Simulation summary

Within r2SCAN meta-GGA, NaCl-type InP is found to have a density of states within about 0.2 eV of the Fermi level of 0.504 states/eV per atom and a mean Fermi velocity of 6.875 10⁵ m/s.

Within LAK, YNbO4 (space group #14) is found to have a calculated band gap of 2.71 eV. When YNbO4 (C2/c) is measured, the optical gap is 4.4 eV (at an unstated temperature, from Tauc plots of transmittance, on a single crystal).

Within r2SCAN meta-GGA, Mn2NiVO6 (space group #11) is found to have a net magnetic moment of 0.70 μB/atom.

In2AlGaO6 (space group #146) (9 GPa) was studied in GGA-PBEsol, where its lattice constant a equals 5.152 Å, its lattice constant c equals 13.25 Å, its density equals 6.906 g/cm³, its mean distance to the nearest neighbour equals 1.932 Å, its shortest distance from Al to its first shell of neighbours equals 1.867 Å and its longest distance from Al to its first shell of neighbours equals 1.950 Å.

Within r2SCAN meta-GGA, ScNbN2I2 (space group #187) (uniaxially strained by -1.5% along [0001]) is found to have a density of states within about 0.2 eV of the Fermi level of 0.566 states/eV per atom.

CaSrZr2O6 (space group #123) was studied in rigid-ion Morse (force field), where its lowest optical phonon at the zone centre (negative if imaginary) equals -84.71 cm⁻¹.

Within DFT-LDA, TiV2NbO8 (space group Pmmm) (-1.6% uniaxial strain along [100]) is found to have a density of states within about 0.4 eV of the Fermi level of 0.508 states/eV per atom, a spin polarisation near the Fermi level of 64.74 % and a largest spin moment on one atom of 1.141 μB.

LuYAl2O6 (space group P4/mmm) was studied in GGA-PBE (remark: doubtful: it includes the strain energy of another functional's geometry), where its formation energy equals -3.12 eV/atom.

Sb3Ga4As7 (space group #160) was studied in PET-MAD-S 1.6 (machine-learned potential) (remark: doubtful: the cells may differ in a second way, such as a distortion that only some of them made, so their differences needn't come from the stated change), where its shear modulus (Hill average) equals 31.39 GPa, its Young's modulus (Hill average) equals 77.64 GPa, its elastic constant C11 equals 107.1 GPa, its elastic constant C12 equals 31.70 GPa, its elastic constant C13 equals 29.05 GPa and its elastic constant C33 equals 62.93 GPa.

Within GGA-PBE, alpha′-CoFe (7.5 GPa) is found to have a net magnetic moment of 2.25 μB/atom. In the lab, CoFe (Pm-3m) at ambient pressure shows a saturation moment per atom of 2.5 μB (0 K).

InLiSe (space group #123) was studied in GGA-PBE, where its formation energy equals -0.51 eV/atom.

Within PET-OMat-S (machine-learned potential), CaMn2S3 (space group #164) is found to have a formation energy of -1.03 eV/atom.